Simulation summary

* bridgmanite (MgSiO3) [Pnma]: HSE06@PBE theoretical VBM–CBM gap 7.82 eV [experiment: MgSiO3 (enstatite, Pbca): band gap 8.8 eV (300 K, normal-incidence specular reflectance)]
* W3MoS2Se6 [Pm], +1.5% uniaxial strain along [010]: HSE06@PBE theoretical VBM–CBM gap 1.23 eV
* Ti3NiSi4 [Pm], +1.5% biaxial strain in the (001) plane: r2SCAN theoretical VBM–CBM gap 0.00 eV
* Ga3NO3 [P63/m], +2.4% biaxial strain in the (10-10) plane, other dimensions held: PBEsol theoretical VBM–CBM gap 0.00 eV
* In2Al2N3P [Pmm2], -1.5% uniaxial strain along [100]: LDA theoretical VBM–CBM gap 0.00 eV
* W2MoReS8 [P3m1], -2.4% biaxial strain in the (0001) plane, other dimensions held: GFN1-xTB (tight binding) (remark: doubtful: it relaxed to a cell whose proportions differ from the given one's by over 8%) theoretical VBM–CBM gap 0.00 eV
* W2S3Se, sheet, +3% uniaxial strain along a shortest lattice vector: HSE06@PBE theoretical VBM–CBM gap 2.34 eV
* Y2O3 [R-3c]: r2SCAN theoretical VBM–CBM gap 5.04 eV [experiment: Y2O3 (cubic, Ia-3): band gap 5.6 eV]
* BaTiO3 [Amm2]: PBEsol theoretical VBM–CBM gap 2.08 eV [experiment: BaTiO3 (P4mm): band gap 3.05 eV (approximate value)]
* Li3Cu5O4 [C2]: HSE06 theoretical VBM–CBM gap 2.78 eV
* InAlPAs [Pmm2], +2.4% biaxial strain in the (001) plane: PBE0 theoretical VBM–CBM gap 2.18 eV
* Ga4Te3Se [P-6m2]: PBE0@PBE theoretical VBM–CBM gap 1.09 eV
* InGaNAs [R3m], -3% biaxial strain in the (0001) plane: WC theoretical VBM–CBM gap 0.00 eV
* CuAu-type GaInP2, at 1.5 GPa: r2SCAN theoretical VBM–CBM gap 1.47 eV [experiment: GaInP2 (phase not stated): band gap 1.83 eV (p-type layer in tandem cell)]
* HfTiZr2O8 [I-42m], +1.5% biaxial strain in the (110) plane: HSE06 theoretical VBM–CBM gap 5.02 eV
* CrCl3, 2D sheet, +1.5% biaxial strain in its plane: HSE06 theoretical VBM–CBM gap 3.82 eV
* InCl3, 2D sheet: PBE0@PBE theoretical VBM–CBM gap 6.19 eV
* ZnCuSi [P-62m], on the lattice of ScCuSi: PBEsol theoretical VBM–CBM gap 0.00 eV
* CdZn3O4 [R3m], +1.5% biaxial strain in the (0001) plane, other dimensions held: optB88-vdW theoretical VBM–CBM gap 0.26 eV [experiment: CdZn3O4 (alloy, P63mc): band gap 2.46 eV (film, near-band-edge luminescence)]
* Sc2HfO5 [Cmc21]: PBEsol theoretical VBM–CBM gap 4.64 eV
* LiNi3Cu3Ga [Amm2], on the lattice of LiNi3Cu3Sn: r²SCAN+rVV10 theoretical VBM–CBM gap 0.00 eV
* ThCo2Ge2 [P4/nmm], spins alternating (110) planes: LDA theoretical VBM–CBM gap 0.00 eV
* B12GeC2 [Cm], -2.4% uniaxial strain along [001]: PBE theoretical VBM–CBM gap 2.60 eV
* zinc-blende BP: GW (G0W0@PBE) theoretical VBM–CBM gap 1.96 eV [experiment: band gap 2.0 eV (adamantine, 300 K)]
* ZnIn2Te4 [I-4], -0.5% biaxial strain in the (001) plane: HSE06@PBE theoretical VBM–CBM gap 1.63 eV [experiment: unstrained ZnIn2Te4 (I-4): band gap 1.4 eV (roughly, a direct gap, at an unstated temperature, by optical absorption)]
* NaBiTi2O6 [P4mm]: GW (G0W0@PBE) theoretical VBM–CBM gap 4.18 eV [experiment: Bi0.5Na0.5TiO3 (rhombohedral perovskite, R3c): band gap 3.3 eV]
* HfZrO4 [Cmmm]: HSE06@PBE theoretical VBM–CBM gap 5.54 eV
* AlBNAs [P-6m2], on the lattice of GaBNAs: PBE0@PBE theoretical VBM–CBM gap 1.60 eV
* willemite-II Si3N4 [I-43d], +1% biaxial strain in the (111) plane, other dimensions held: PBE+D3 theoretical VBM–CBM gap 3.92 eV [experiment: unstrained Si3N4 (amorphous): band gap 5.0 eV (stoichiometric)]
* Cu2YGaS4 [I-4], on the lattice of Cu2InGaS4: PBEsol theoretical VBM–CBM gap 1.37 eV
* KScHf2O6 [P4/mmm]: HSE06 theoretical VBM–CBM gap 3.15 eV
* GeSiO4 [P21/c]: PBEsol+U theoretical VBM–CBM gap 2.50 eV